Simulation summary

* Cs2Sb2SSe3 [P1]: PET-OMAD-S (machine-learned potential) G_VRH 6.01 GPa, polycrystalline Young's modulus (Hill) 15.53 GPa, max. Γ phonon freq. (computed cell) 316.5 cm^-1, Poisson's ratio (Voigt–Reuss–Hill average) 0.293, polycrystalline longitudinal elastic wave velocity vl 2.215 km/s, polycrystalline shear wave velocity 1.198 km/s
* ε-Ag3Sn [Pmmn], -1% biaxial strain in the (001) plane: SCAN+rVV10 volume 18.2 Å^3/atom [measured: unstrained Ag3Sn (Pmmn): volume = 18.49 Å³/atom (diffraction)]
* Sr4Ir2Pt2C3N [Fmmm]: GGA-PBEsol volume 19.0 Å^3/atom
* HfTeSe2S2 [P-1]: HSE06+D3(BJ) max. Γ phonon freq. (computed cell) 310.4 cm^-1, alloy formation enthalpy from the C2/m parent compounds HfTeSe4 and HfTeS4 4.234 meV atom⁻¹
* Hf3TaN [Pm-3m]: vdW-DF average DOS within approximately ±0.2 eV of the Fermi level 0.593 states/eV per atom
* Al3NAs2 [I-4m2], -0.75% uniaxial strain along [110]: mBEEF elastic strain energy 0.420 meV atom⁻¹, σ_uniaxial (tensile > 0) -0.977 GPa
* SrCd2Ag3 [P6/mmm]: HSE06 hybrid DFT (remark: doubtful: it includes the strain energy of another functional's geometry) ΔHf -0.22 eV/atom
* Pb2GeSn [Pmm2]: HSE06 hybrid DFT ΔHf 0.21 eV/atom
* Ag3VS3Se [R3m]: MACE-MPA-0 (machine-learned potential) lowest zone-center optical phonon frequency (negative if imaginary) 14.74 cm^-1
* In2LuAlSe6 [R3]: GGA-PBEsol (remark: doubtful) static εr 22.7
* SrPt2As2 [I4/mmm]: GGA-PBEsol ΔHf -0.74 eV/atom
* TiRuPt [P63/mmc]: r2SCAN+rVV10 (remark: doubtful: it includes the strain energy of another functional's geometry) ΔHf -0.69 eV/atom
* TaNbC2 [P-6m2]: HISS calculated band gap Eg 0.00 eV
* CoWN2 [P63mc]: r2SCAN meta-GGA (remark: not the ground state; without LO-TO splitting) highest phonon wavenumber at q = 0 (without LO–TO splitting) 839 cm^-1
* HfZrN2 [Pmma]: GGA-PBEsol B0 272 GPa
* Sr2In2O2Te3 [C2/m], on the lattice of Sr2Bi2O2Te3: r2SCAN meta-GGA (remark: without LO-TO splitting) highest phonon wavenumber at q = 0 (without LO–TO splitting) 490 cm^-1
* RuO4 [I-42m]: HSE06+D3 (remark: without LO-TO splitting) highest phonon wavenumber at q = 0 (without LO–TO splitting) 1009 cm^-1
* RbZn2BO3Cl2 [R32], at 1.5 GPa: r2SCAN meta-GGA (remark: without LO-TO splitting) highest phonon wavenumber at q = 0 (without LO–TO splitting) 1276 cm^-1
* chalcopyrite MgSiAs2 [I-42d], at 0.5 GPa: GGA-PBEsol lowest zone-center optical phonon frequency (negative if imaginary) 69.66 cm^-1
* Nb2PtS4Se2 [P3m1]: rVV10 volume 21.0 Å^3/atom
* Na4Br3I [I-42m]: r2SCAN+D3(BJ)-ATM mean electronic dielectric constant ε∞ 2.322, zero-frequency electronic refractive index (directional average) 1.524, birefringence Δn (ne − no) 0.000
* Ta2GaC MAX phase, -1.2% uniaxial strain along [1-100]: r2SCAN meta-GGA (remark: without LO-TO splitting) highest phonon wavenumber at q = 0 (without LO–TO splitting) 680 cm^-1
* MgGeF4 [Amm2]: LDA+SOC effective mass of electrons 0.49 m_e
* β-Sn [I41/amd], -3.6% uniaxial strain along [100], other dimensions held: TM average DOS within approximately ±0.2 eV of the Fermi level 0.426 states/eV per atom, average electron speed at the Fermi level 13.43 10⁵ m/s, σ_uniaxial (tensile > 0) -1.925 GPa